Calculated properties

C (space group Fd-3m) was studied in r2SCAN, where its computed band gap equals 4.29 eV. Experiment gives it a band gap of 5.47 eV (diamond).